DFT results

Compound	Symmetry	System	Method	Remark	Result	expt.
HPC-Bi2O3	-	-	r2SCAN+rVV10	-	ρ 10.35 g/cm^3; energy relative to competing phases 36 meV per atom; atomisation energy per atom 4.04 eV per atom	Bi2O3 (P21/c): cohesive energy = 1735.6 kJ/mol (298 K, standard enthalpy of atomisation); Bi2O3 (α (bismite), P21/c): density = 9.371 g/cm³ (X-ray)
SrAgPb	#187	-	r2SCAN	-	mean atomic volume 28.7 Å^3/atom	-
Mg5Ir2Pt	#140	-	r2SCAN	-	net magnetic moment μ 0.00 μB/atom	-
KGeCl3	#19	-	r2SCAN+rVV10	-	heat of formation -1.52 eV per atom	-
ZnSc2Se4	#227	compare: mixture	LDA against the same mixture	-	LDA energy relative to the mixture of competing phases 27 meV per atom	-
CsCeCdSe3	#63	-	r2SCAN	-	ρ 5.06 g/cm^3; energy relative to competing phases -19 meV per atom; atomisation energy per atom 3.85 eV per atom	density = 5.233 g/cm³ (orthorhombic, 153 K, calculated from X-ray cell)
Cu3GeO5	#25	-	PBEsol	-	heat of formation -0.86 eV per atom	-
perovskite BaZrS3	-	start: r²SCAN	GW (G₀W₀@r2SCAN)	-	calculated E_g 2.13 eV	band gap = 1.85 eV (distorted perovskite, ceramic, optical measurement)
EuSO4	#63	-	HSE06	-	electronic band gap at the HSE06 level 3.63 eV	-
NiRhZnAl	#216	-	r2SCAN	-	net magnetic moment μ 0.00 μB/atom	-
SrRuZnP2	P4/nmm	-	r2SCAN	-	heat of formation -0.89 eV per atom	-
CsFeO2	#46	-	r2SCAN+U	-	mean atomic volume 18.8 Å^3/atom	-
CsAlTiO4	#216	-	PBE	-	heat of formation -2.81 eV per atom	-
SrNiAs	#187	-	r2SCAN	-	heat of formation -0.88 eV per atom	-
KOsO3	#166	-	r2SCAN	-	site magnetic moment (max.) 1.01 μ_B	-
K2AgVSe4	#70	-	PBE	-	mean atomic volume 30.2 Å^3/atom	volume = 28.67 Å³/atom (diffraction)
Na2(BF4)F	#121	-	HSE06	-	calculated E_g 7.01 eV	-
CsRbO	#14	-	HSE06	-	calculated E_g 2.96 eV	-
TlLuSn2S4	#160	spin-unpolarized	r2SCAN+rVV10	-	mean atomic volume 25.0 Å^3/atom	-
Cs5(O2)2(OH)3·H2O	#1	-	r2SCAN	the magnetic order is undecided	net magnetic moment μ 0.11 μB/atom	-
Li2Co3VO8	#166	-	r2SCAN+U	-	heat of formation -1.74 eV per atom	-
WMoTe4	#51	-	HSE06	-	calculated E_g^dir 1.29 eV	-
(P4S4)(NH3)2	#1	-	r2SCAN+rVV10	-	net magnetic moment μ 0.00 μB/atom	-
chalcopyrite CuFeS2	-	-	r2SCAN	-	energy relative to competing phases -82 meV per atom	-